formula & space group & case & theory & remark & result & lab value \\
\hline
ZrMoO6 & Pmm2 & - & RPBE & doubtful: it includes the strain energy of another functional's geometry & formation energy -1.92 eV/atom & - \\
HfZrTi2N4 & Pmmm & (010) plane strained biaxially by +1.6% & PBEsol & - & longest distance from Zr to its first shell of neighbours 2.254 Å; strain normal to the (010) plane -0.700 % & - \\
ReSTe & R3m & - & optB88-vdW & - & bulk modulus 51 GPa & - \\
FeS & - & sheet & PBE & - & work function 4.85 eV & - \\
MgZnSiO4 & Imma & - & PBEsol & - & longest distance from Zn to its first shell of neighbours 2.154 Å & - \\
HfSnGe4Si2O16 & Cm & -3% (100) biaxial strain, out-of-plane dimension fixed & PBEsol & - & energy relative to the unstrained cell 40.54 meV/atom; mean in-plane stress, positive in tension -23.11 GPa & - \\
CaAu2Si2 & I4/mmm & in the CaNi2Si2 lattice & SevenNet-l3i5 (machine-learned potential) & without LO-TO splitting & highest zone-center phonon frequency 610 cm-1 & - \\
MgAgAs-type TiPtGe & - & (001) plane strained biaxially by +0.8% & PBE & - & hole mass (harmonic mean over directions) 0.639 m_e; energy relative to the unstrained cell 1.272 meV/atom; mean in-plane stress, positive in tension 1.413 GPa & - \\
HfTaMoC3 & P-3m1 & P-3m1 atomic arrangement with 0% mixed pairs & r2SCAN & - & calculated band gap 0.00 eV & - \\
GeSnS2Se2 & - & 2D sheet & HSE06 & - & ionization energy 6.31 eV & - \\
SnSi7 & P-4m2 & in the GeSi7 lattice & PBEsol & - & bulk modulus 104 GPa & - \\
ZrTiO4 & P21/c & - & r2SCAN & - & formation energy -3.48 eV/atom & ZrTiO4 (alloy, Pbcn): formation enthalpy -2024 kJ/mol (298.15 K, oxide-melt solution calorimetry) \\
MnPS3 & - & 2D sheet & r2SCAN & not the ground state & ionization energy 5.76 eV & - \\
Fe7Co4Mn3 & P4/mmm & - & PBEsol & - & density of states within about 0.4 eV of the Fermi level 1.052 states/eV per atom; spin polarisation near the Fermi level 4.74 %; largest spin moment on one atom 2.771 μB & - \\
PbCdTe2 & P-6m2 & - & HSE06 & - & calculated band gap 0.00 eV & - \\
Fe3PtNi4 & P4/mmm & - & EAM (force field) & - & bulk modulus 170 GPa & - \\
Sr2HfSnO6 & I4/m & (001) plane strained biaxially by -1% & PBEsol & - & lattice constant a 5.641 Å; lattice constant c 8.271 Å; density 7.172 g/cm³; mean distance to the nearest neighbour 2.155 Å; shortest distance from O to its first shell of neighbours 2.043 Å; longest distance from O to its first shell of neighbours 2.073 Å & - \\
TaNb & P4/nmm & (001) plane strained biaxially by -3% & PBEsol & - & density of states within about 0.2 eV of the Fermi level 1.392 states/eV per atom & - \\
Sc7InN8 & R-3m & - & revPBE & doubtful: it includes the strain energy of another functional's geometry & formation energy -1.70 eV/atom & - \\
HfTaNb2N4 & P2/m & under 2.5 GPa pressure & SCAN & - & density of states within about 0.2 eV of the Fermi level 0.368 states/eV per atom & - \\
ScRuAl2O6 & R3 & - & PBE & - & density 4.887 g/cm³; mean distance to the nearest neighbour 1.918 Å; lattice constant a 5.074 Å; lattice constant c 13.53 Å & - \\
Au2AgGe & Amm2 & on the lattice of Au2AgSn & PBEsol & - & density of states within about 0.2 eV of the Fermi level 0.370 states/eV per atom & - \\
Al5InN6 & P4/mmm & - & LDA & - & volume 9.0 Å³/atom & - \\
Pb2SnHfO6 & P4/mmm & - & LDA & - & volume 13.3 Å³/atom & - \\
CoCu5 & P-3m1 & - & EAM (force field) & - & bulk modulus 136 GPa & - \\
WSiC2 & P3m1 & - & PET-MAD-S 1.6 (machine-learned potential) & without LO-TO splitting & highest zone-center phonon frequency 794 cm-1 & - \\
Ca2In2O5 & Ima2 & in the Sr2In2O5 lattice & HSE06@PBE & doubtful: the cells may differ in a second way, such as a distortion that only some of them made, so their differences needn't come from the stated change & calculated smallest direct gap 2.105 eV & - \\
Nb6ZnSn & Pm-3 & - & MACE-MPA-0 (machine-learned potential) & - & longitudinal speed of sound in a polycrystal 4.710 km/s; transverse speed of sound in a polycrystal 2.562 km/s; elastic Debye temperature 323.5 K & - \\
MgCoO2 & R-3m & under 4 GPa pressure & HSE06 & - & net magnetic moment 0.75 μB/atom & - \\
ferroelectric orthorhombic ZrO2 & - & (100) plane strained biaxially by +1% & PBEsol & - & calculated smallest direct gap 3.871 eV & unstrained ZrO2 (monoclinic, P21/c): smallest direct gap 5.3 eV (electron energy loss spectroscopy) \\
α-quartz SiO2 & - & - & Tersoff (force field) & - & lowest optical phonon at the zone centre (negative if imaginary) 141.0 cm⁻¹ & - \\
GaSbP6 & R3m & (0001) plane strained biaxially by -2% & PBEsol & - & strain normal to the (0001) plane 2.913 % & - \\